Calculated properties

r2SCAN+rVV10 run on Ti2NbBr6 [#2] finished: V/N = 25.2 Å3/atom
r2SCAN+rVV10 run on CdNi(CN)2 [#157] finished: V/N = 13.6 Å3/atom
hybrid DFT (HSE06) run on β-zirconium nitride chloride finished: V/N = 19.0 Å3/atom [experiment: volume 17.29 Å³/atom (diffraction)]
DFT-PBE run on MgGa2SiN4 [#36] finished: V/N = 11.3 Å3/atom
DFT (r2SCAN) run on Ti3Hg2Cd3B4 [#187] finished: V/N = 14.5 Å3/atom
DFT (r2SCAN) run on YNi2Ge [#194] finished: V/N = 16.2 Å3/atom
DFT-PBE run on Cs2PtO2 [#63] finished: V/N = 26.0 Å3/atom
DFT-PBE run on LiSr2ReH6 [#225] finished: V/N = 11.3 Å3/atom
DFT (r2SCAN) run on CsZn4Sb3 [P4/mmm] finished: V/N = 28.0 Å3/atom
r2SCAN+rVV10 run on CuAuSeS3 [#11] finished: V/N = 19.6 Å3/atom
DFT-PBE run on Rb2SnO2 [#19] finished: V/N = 25.9 Å3/atom [experiment: volume 24.10 Å³/atom (diffraction)]
DFT (r2SCAN) run on LiPbGaF6 [#163] finished: V/N = 13.5 Å3/atom
DFT (r2SCAN) run on La3NbSb5 [#189] finished: V/N = 28.1 Å3/atom
DFT (r2SCAN) run on Li2CaBi [#225] finished: V/N = 23.4 Å3/atom
DFT (r2SCAN) run on CaZnPb [#194] finished: V/N = 26.1 Å3/atom
DFT (r2SCAN) run on CoRuAs4 [C2/m] finished: V/N = 16.1 Å3/atom
r2SCANh run on o-LuFeO3 finished: V/N = 10.8 Å3/atom [experiment: volume 10.94 Å³/atom (diffraction)]
r2SCAN+rVV10 run on TlWF7 [#146] finished: V/N = 14.3 Å3/atom
r2SCAN+rVV10 run on USbS [#129] finished: V/N = 24.3 Å3/atom
DFT (r2SCAN) run on Ti2Cu2In [I4/mmm], no spin finished: V/N = 15.5 Å3/atom
DFT (r2SCAN) run on TiFe [#65] finished: V/N = 13.3 Å3/atom [experiment: TiFe (Pm-3m): volume 13.18 Å³/atom (diffraction)]
DFT (r2SCAN) run on IrCuSi [Pnma] finished: V/N = 13.7 Å3/atom
r2SCAN+U run on RbCoBr3 [Pm-3m] finished: V/N = 28.6 Å3/atom
DFT-PBE run on Li3Sn [#166] finished: V/N = 18.0 Å3/atom